Ta2NbGa2 (P4/mbm), on the lattice of Ta2NbSi2 | DFT (PBEsol) | mean nearest-neighbor separation 2.503 angstrom | mean bond length between the Ga site and its 9 nearest neighbours 2.610 angstrom
BeCd4S5 (I-4), at 2 GPa | r2SCAN+D3(BJ) | lowest zone-center optical phonon frequency (negative if imaginary) 60.21 cm^-1 | ε∞ (isotropic average) 5.461 | mean long-wavelength refractive index 2.337 | ne − no 0.011
W₂AuPd₃ (Pmm2) | HSE03 | mean atomic volume 15.1 Å3/atom
NbCoPd (Imm2) | RPA@PBEsol (remark: doubtful: it includes the strain energy of another functional's geometry) | NbPd₂–NbCo₂ mixing energy (Immm endmembers as reference) 58.51 meV atom⁻¹
V₆Mo₃MnCr₂ (Cmmm), uniaxial [010] strain of +1.2% | DFT (PBEsol) | lowest zone-center optical phonon frequency (negative if imaginary) 151.3 cm^-1
NaAlSe₂ (R3m) | PET-OMat-S (machine-learned potential) | mean atomic volume 21.7 Å3/atom; vs observed: NaAlSe2 (C2/c): volume 24.88 Å³/atom (diffraction)
InGa2Sb3 (Cmc21) | DFT (PBEsol) | G_VRH 25.80 GPa | E_VRH 65.58 GPa | ν (Hill average) 0.271 | calculated Vickers hardness (empirical relation) 3.896 GPa | longitudinal sound velocity vl (polycrystalline) 3.820 km s⁻¹ | shear sound speed (polycrystalline) 2.141 km s⁻¹
La3As2Te (Immm) | vdW-DF3-opt1 | DOS near EF (about ±0.2 eV) 0.322 states/eV per atom
NbHgI₄ (C2/m) | r2SCAN+D3(BJ) (remark: without LO-TO splitting) | top zone-centre optical mode 204 cm^-1
Al6P2AsSb3 (P3m1), +3% biaxial strain in the (11-20) plane | HSE06 hybrid DFT | mean atomic volume 26.2 Å3/atom
TiNbAs (P4/nmm), using the ScNbAs cell parameters | DFT (PBEsol) | DOS near EF (about ±0.2 eV) 0.769 states/eV per atom | polarization-averaged intraband plasma energy 3.635 eV | intraband plasma frequency ωp (E ∥ ab) 4.091 eV | c-axis unscreened plasma energy 2.480 eV | (ρλ)_avg over directions 15.01 10⁻¹⁶ Ω m² | product of resistivity and electron mean free path in the ab plane 12.94 10⁻¹⁶ Ω m²
K₂Cs₂SSe (P4mm) | HSE06 hybrid DFT | E_form -1.00 eV per atom